Calculated properties

[r2SCAN+U] orthorhombic Li3Cr2SiF12 (space group Fddd): formation energy = -3.11 eV per atom
[r2SCAN+U] monoclinic MnNb3O6 (space group C2/m): calculated least direct gap = 0.20 eV
[r2SCAN] hexagonal Sc3OsAl5 (space group P-62m): net magnetic moment = 0.00 μB per atom
[r2SCAN] Hf2ZrBeN (space group Cmcm): volume = 15.6 Å³ per atom
[r2SCAN+rVV10] CdP8Te (space group Pc): density = 3.40 g/cm³, energy above competing phases = 33 meV/atom, cohesive energy = 3.29 eV/atom
[PBE] NaCeS2 (space group R-3m): density = 3.77 g/cm³, energy above competing phases = -74 meV/atom, cohesive energy = 4.66 eV/atom
[r2SCAN+D4] WMo2Se6 (space group Cm): net magnetic moment = 0.00 μB per atom
[HSE06] monoclinic TlLu6Sc5O18 (space group P21/c): volume = 12.2 Å³ per atom
[r2SCAN+U] monoclinic iron(II) fluoride (space group C2/m): volume = 12.7 Å³ per atom [observed: FeF2 (P42/mnm): volume = 12.17 Å³/atom (diffraction)]
[r2SCAN] LiIrSiO4 (space group Imma): formation energy = -1.97 eV per atom
[HSE06] rhombohedral thallium cadmium fluoride (space group R-3c): net magnetic moment = 0.00 μB per atom
[HSE06] tetragonal Rb2CdF4 (space group I4/mmm): calculated band gap = 5.91 eV
[r2SCAN] tetragonal Rb2MnCl5 (space group P4/mmm): largest atomic moment = 3.60 μB, magnetisation = 0.00 T, lead of parallel spins over the best other order = -77 meV per magnetic atom
[r2SCAN] Be10Al2C5N2 (space group P-3m1): density = 2.69 g/cm³, energy above competing phases = 68 meV/atom, cohesive energy = 5.39 eV/atom
[r2SCAN] NaCuFe2S4 (space group I-4): volume = 20.1 Å³ per atom
[HSE06] tetragonal TlAgS2 (space group I-42d): formation energy = -0.22 eV per atom
[PBE+MBD] monoclinic Te11Cl2 (space group C2), scheme: MBD, parts: molecules: volume in PBE+MBD = 33.34 Å³ per atom
[r2SCAN] cubic CsCu3CdF12 (space group P213): largest atomic moment = 1.17 μB, magnetisation = 0.00 T, lead of parallel spins over the best other order = -85 meV per magnetic atom
[r2SCAN] cubic CePt4Cd (space group F-43m): net magnetic moment = 0.07 μB per atom
[r2SCAN] triclinic LiMgMn2S4 (space group P1): density = 2.67 g/cm³, energy above competing phases = 92 meV/atom, cohesive energy = 3.88 eV/atom
[r2SCAN+U+rVV10] tetragonal Cs2AgMnCl6 (space group P4/mmm): density = 4.03 g/cm³, energy above competing phases = 3 meV/atom, states at Fermi level = 0.17 per eV per atom
[PBE] hexagonal YPtPb (space group P-62m): net magnetic moment = 0.00 μB per atom
[r2SCAN+rVV10] rhombohedral NiTiAs2O6 (space group R3): net magnetic moment = 0.00 μB per atom
[r2SCANh] tetragonal Li2MgZnP2 (space group P-4m2): calculated band gap = 2.18 eV